1. MgGeO$_{4}$H$_{2}$ (P2$_{1}$/c, no. 14), pH: 13: a Pourbaix diagram (r²SCAN+rVV10, with tabulated energies of ions and oxides) Gibbs free energy relative to the stable Pourbaix phases at 1.23 V and pH 13 0.03 eV atom⁻¹, atomic fraction lost to dissolution or gas evolution at pH 13 and 1.23 V (excluding O and H) 50 %, Pilling–Bedworth ratio for the O-containing solids formed at pH 13 and 1.23 V 0.6
2. MnFeO$_{4}$H (Pmn2$_{1}$, no. 31), pH: 13: a Pourbaix diagram (r²SCAN+U, with tabulated energies of ions and oxides) Gibbs free energy relative to the stable Pourbaix phases at 1.23 V and pH 13 0.00 eV atom⁻¹, atomic fraction lost to dissolution or gas evolution at pH 13 and 1.23 V (excluding O and H) 0.0 %, Pilling–Bedworth ratio for the O-containing solids formed at pH 13 and 1.23 V 0.0